## Ni3HgC (Pm-3m)
LAK results
density of states N(E) averaged over approximately EF ± 0.2 eV: 0.796 states/eV per atom

## Ba2TaZrO6 (P4/mmm), at 5 GPa
PBE+rVV10L results
density of states N(E) averaged over approximately EF ± 0.2 eV: 0.187 states/eV per atom

## tetragonal SnP
WC results
density of states N(E) averaged over approximately EF ± 0.2 eV: 0.253 states/eV per atom
average vF: 13.47 10⁵ m/s

## Ba2BiTaO6 (P4/mmm)
AM05 results
density of states N(E) averaged over approximately EF ± 0.2 eV: 0.093 states/eV per atom

## VRuO4 (Cmmm), biaxially strained by +1% in the (001) plane
PBEsol+U results
density of states N(E) averaged over approximately EF ± 0.2 eV: 0.570 states/eV per atom

## L10 FePt, biaxially strained by +1.5% in the (001) plane
SCAN results
density of states N(E) averaged over approximately EF ± 0.2 eV: 0.623 states/eV per atom
average vF: 5.234 10⁵ m/s
spin polarization near EF: -58.03 %
maximum atom-resolved spin moment: 3.259 μ_B
strain-induced change in total energy: 5.633 meV/atom
average in-plane normal stress (+ tensile, − compressive): 4.648 GPa
measured: FePt (P4/mmm): ordered moment 2.8 μB (for Fe, by neutron diffraction, on a bulk sample)

## VNbO4 (Cmmm)
GGA-PBE results
density of states N(E) averaged over approximately EF ± 0.2 eV: 0.550 states/eV per atom
spin polarization near EF: 82.42 %
maximum atom-resolved spin moment: 1.490 μ_B

## NaCuInS3 (Imm2)
GGA-PBE results
density of states N(E) averaged over approximately EF ± 0.2 eV: 0.424 states/eV per atom

## ZnGeTe2 (R-3m)
GGA-PBE results
density of states N(E) averaged over approximately EF ± 0.2 eV: 0.307 states/eV per atom
average vF: 6.914 10⁵ m/s

## Ba2Si3Ge (Imm2), +1.5% uniaxial strain along [010]
GGA-PBEsol results
density of states N(E) averaged over approximately EF ± 0.2 eV: 0.317 states/eV per atom
strain-induced change in total energy: 0.939 meV/atom
uniaxial normal stress (compression negative): 0.844 GPa

## Nb4AsP3 (C2), +2.25% biaxial strain in the (010) plane
GGA-PBEsol results
remark: doubtful
density of states N(E) averaged over approximately EF ± 0.2 eV: 0.129 states/eV per atom

## B2 HfRu (Pm-3m)
LDA+SOC results
density of states N(E) averaged over approximately EF ± 0.2 eV: 0.249 states/eV per atom
average vF: 6.728 10⁵ m/s